Simulation summary

[PBEsol] trigonal Ga3P2As(11-20) surface [P3m1, No. 156], 3.9 Å film: electron affinity χ = 3.78 eV
[r2SCAN+rVV10] β-TiCl3 [P63/mcm], neutral Ti vacancy, 24-atom cell (remark: doubtful: the average over energy may be far from the value at the Fermi level itself, and can even change the other way): density of states within about 0.4 eV of the Fermi energy = 0.066 states/eV per atom
[LDA] orthorhombic Tl3Zn [Imm2, No. 44] (remark: doubtful: it includes the strain energy of another functional's geometry): formation energy = 0.16 eV atom⁻¹
[rev-vdW-DF2] Sn2Ge2SSe3 [Pm]: CBM effective mass = 0.22 m₀
[PBE] orthorhombic ordered In0.5Al0.5As0.5Sb0.5(110) surface [P222_1, No. 17], 13.1 Å film: surface energy per unit area = 0.42 J/m2
[r2SCAN] t-tellurium, Bi substitutional, 1 in 27 (remark: doubtful): ΔE_sub = -0.06 eV
[r2SCAN] CuCrSe2 [R3m], (11-20) surface, 5.5 Å film: density of states within about 0.2 eV of the Fermi energy = 0.365 states/eV per atom, degree of spin polarisation around EF = 99.99 %, maximum site-projected spin moment = 3.414 μ_B
[PBEsol] Rh [Fm-3m], Au substituting for Rh, 1 in 27: ΔE_sub = 0.76 eV
[r2SCAN] CsAgF3 [I4/mcm], (100) surface, 6.3 Å film: theoretical Eg = 0.00 eV
[PBEsol] alpha-germanium monoselenide [Pnma, No. 62], isolated sheet, 1 layer: ionization potential = 4.63 eV [lab value: GeSe (orthorhombic layered, Pnma): ionisation energy 5.48 eV (XPS)]
[r2SCANh+D4] alpha-cadmium sulphate(100) surface [Pmn2_1, No. 31], 13.0 Å film: ionization potential = 8.62 eV
[SCAN] ordered TaMo0.5W0.5S4, isolated sheet: density of states within about 0.4 eV of the Fermi energy = 0.387 states/eV per atom
[PBE0] MgZnAl4O8 [F-43m]: theoretical Eg = 7.10 eV
[revPBE] C40 NbSi2 [P6422], (0001) surface, 4.4 Å film (remark: doubtful: it includes the strain energy of another functional's geometry): surface energy per unit area = 1.99 J/m2
[PBE+D3(BJ)] rhombohedral WSSe [R3m, No. 160], isolated sheet, 1 layer (remark: doubtful): electron affinity χ = 3.24 eV
[PET-OMat-S+D3(BJ) (machine-learned potential)] K2Na2H4SeS3 [Cm]: bulk elastic modulus = 18 GPa
[PET-OMat-S (machine-learned potential)] orthorhombic ordered NiGe0.5Si0.5 [Pmc2_1, No. 26] (remark: without LO-TO splitting): highest-frequency Γ mode without LO–TO splitting = 362 cm^-1
[HSE06@PBE] gallium(III) nitride, film, in (10-10) orientation,, about 14 Å thick: electron affinity χ = 3.65 eV
[r2SCAN+rVV10] orthorhombic ordered In0.25Ga0.75As [Amm2, No. 38], Hg atom occupying an In lattice site, 1 in 4: ΔE_sub = 1.50 eV
[LDA] hexagonal W3AlC2 [P6_3/mmc, No. 194]: elastic stiffness coefficient c33 = 407.8 GPa, elastic stiffness coefficient c44 = 112.6 GPa
[SevenNet-0 (machine-learned potential)] SrAg2Si2 [I4/mmm], (100) surface, 4.4 Å film: surface energy per unit area = 0.73 J/m2
[r2SCAN] monoclinic ordered Sn0.0625Si0.25Ge0.6875 [Pm, No. 6]: density = 4.703 g/cc, mean NN distance = 2.418 Å, lattice parameter a = 6.917 Å, b-axis length = 4.001 Å, c lattice constant = 13.14 Å, β (conventional cell) = 90.07 deg
[rev-vdW-DF2] hexagonal LaPd5 [P6/mmm, No. 191], neutral missing Pd atom (8-fold site), 36-atom cell: density of states within about 0.4 eV of the Fermi energy = 0.698 states/eV per atom
[PBE] cubic rhenium trioxide, Cl atom occupying an O lattice site, 1 in 24 (remark: doubtful): density of states within about 0.4 eV of the Fermi energy = 0.286 states/eV per atom
[HSE06] orthorhombic Ge2Si(100) surface [Pmn2_1, No. 31], 4.0 Å film, hydrogen-capped: electron affinity χ = 2.61 eV
[LDA] trigonal ordered Ga0.5Al0.5P0.5As0.5 [P3m1, No. 156] (remark: doubtful: it includes the strain energy of another functional's geometry): formation energy = -0.44 eV atom⁻¹
[r2SCAN] YScO3 [P21/m]: lattice parameter a = 5.838 Å, b-axis length = 3.775 Å, c lattice constant = 5.877 Å, density = 4.692 g/cc, mean NN distance = 2.095 Å, β (conventional cell) = 96.35 deg [lab value: YScO3 (perovskite, Pnma): density 4.931 g/cm³ (from unit-cell volume)]
[LDA] trigonal ordered ZnS0.5Se0.5(11-20) surface [P3m1, No. 156], 7.9 Å film (remark: doubtful: it includes the strain energy of another functional's geometry): surface energy per unit area = 0.48 J/m2
[PBEsol] orthorhombic Y3As2P [Immm, No. 71]: average bond length from P to its 6 closest atoms = 2.827 Å
[WC] NiAl5 [P2/m], neutral Ni-on-Al antisite (next to 10 Al and 2 Ni), 36-atom cell: density of states within about 0.4 eV of the Fermi energy = 0.375 states/eV per atom
[PBEsol] BaNb3O6 [Cm], neutral O vacancy, 30-atom cell, from the pure elements: defect formation energy = 5.25 eV
[LDA] MnP-type nickel germanide, As atom occupying a Ge lattice site, 1 in 16 (remark: doubtful: it includes the strain energy of another functional's geometry): ΔE_sub = 0.00 eV